## AlGaBN₃ (Cmcm)
r2SCAN+rVV10 results
remark: doubtful: it includes the strain energy of another functional's geometry
formation energy from the elements: -0.81 eV per atom

## SnZnO₂ (I4mm)
HSE06@PBE results
calculated smallest valence-to-conduction band gap at the same k-point: 1.963 eV

## Cu₂PtCo (P2/m)
MACE-MPA-0 (machine-learned potential) results
lowest Γ-point phonon frequency excluding acoustic modes (imaginary reported as negative): 78.12 cm⁻¹

## WSnSe₄ (P2/m)
DFT-PBE results
remark: doubtful: it includes the strain energy of another functional's geometry
formation energy from the elements: -0.26 eV per atom

## ordered Ge₀.₁Si₀.₉ (Cm)
PET-OMat-S (machine-learned potential) results
volume per atom: 20.7 Å³/atom

## ordered Sn₀.₂₅Ge₀.₇₅O₂ (Pmmm), biaxially strained by -3% in the (001) plane
DFT-PBE results
me*: 0.23 m₀

## Ti₂SrBaO₆ (P4/mmm), biaxially strained by -1.5% in the (110) plane, cell otherwise fixed
GLLB-SC results
calculated smallest valence-to-conduction band gap at the same k-point: 3.982 eV
experimental value: Ti2SrBaO6 (alloy, Pm-3m): smallest direct gap = 3.96 eV (film, optical transmittance)

## C (Fd-3m)
DFT-PBE results
ν (Hill average): 0.069
empirically predicted hardness HV: 78.98 GPa
longitudinal sound velocity vl (polycrystalline): 17.98 km s⁻¹
shear sound speed (polycrystalline): 12.24 km s⁻¹
elastic Debye temperature θD: 2222 K
experimental value: Poisson's ratio = 0.0704 (cubic, 298 K, quasi-isotropic), microindentation hardness = 8000 kgf/mm² (diamond, 50 g load), longitudinal speed of sound = 18000 m/s (diamond), transverse speed of sound = 12.31 km/s (cubic, 298 K, quasi-isotropic), Debye temperature = 1860 K (diamond, 3-layer polytype, calorimetric, fitted where Cm = half of 3R)

## TaNbP2 (P-6)
PET-OMat-S (machine-learned potential) results
volume per atom: 18.2 Å³/atom

## Li8GeO6 (R-3), on the lattice of Li8SnO6
DFT-PBEsol results
me*: 0.57 m₀

## Ni₅CoFe₆ (P4/mmm)
DFT-PBE results
DOS within ~0.4 eV of EF: 0.804 states/eV per atom
spin polarisation near the Fermi level: -39.26 %
maximum local spin moment: 2.656 μB

## zinc-blende MnSe (F-43m)
hybrid DFT (HSE06) results
remark: not the ground state
maximum local spin moment: 4.534 μB